* NaAlI$_{4}$ (sodium aluminum iodide) (space group Pmn2$_{1}$): r²SCAN+rVV10 ε$_{s}$ 5.5
* La2PBr2 (space group P-3m1): r²SCAN+rVV10 E$_{f}$ -2.07 eV atom⁻¹
* WTcRh2 (space group P4/mmm): r2SCAN volume 14.2 Å3/atom
* AgTaWO6 (space group Imm2): r2SCAN volume 15.4 Å3/atom
* NpCl$_{4}$ (neptunium chloride) (space group I4$_{1}$/amd): r²SCAN+rVV10 net magnetic moment μ 0.60 Bohr magnetons per atom
* BHHf (space group R-3m): rev-vdW-DF2 computed energy band gap 0.00 eV
* HoCuSb$_{2}$ (holmium copper antimonide) (space group P4/nmm): r²SCAN+rVV10 (remark: 4f moments left out) net magnetic moment μ 0.00 Bohr magnetons per atom
* BSe$_{2}$Ta$_{2}$ (space group R-3m): r²SCAN+rVV10 planar-surface α$_{s}$ 59 %, negative of the ratio of the real to the imaginary part of the permittivity at 633 nm 0.00, R at 633 nm 29 %
* TiUB4 (space group No. 191): r2SCAN E$_{f}$ -0.86 eV atom⁻¹
* LuCuS2 (space group P3m1): r2SCAN net magnetic moment μ 0.00 Bohr magnetons per atom
* Sc$_{3}$Ti$_{2}$N$_{5}$ (scandium titanium nitride) (space group I4/mmm): r2SCAN volume 10.6 Å3/atom
* I$_{2}$Sn$_{2}$Te (space group P-3m1): r2SCAN E$_{f}$ -0.41 eV atom⁻¹
* BaBrH$_{3}$Na$_{2}$ (space group I4mm): r2SCAN volume 20.2 Å3/atom
* ClIZr (space group P2/m): r²SCAN+rVV10 volume 26.0 Å3/atom
* YIr2Si2 (space group P4/nmm): isotropic Eliashberg theory in r²SCAN superconducting T$_{c}$ within the isotropic approximation to Eliashberg theory 1.9 K [observed: superconducting temperature = 2.52 K (by heat capacity, on a polycrystal)]
* Pd2PbSb (space group P-6m2): r2SCAN volume 21.2 Å3/atom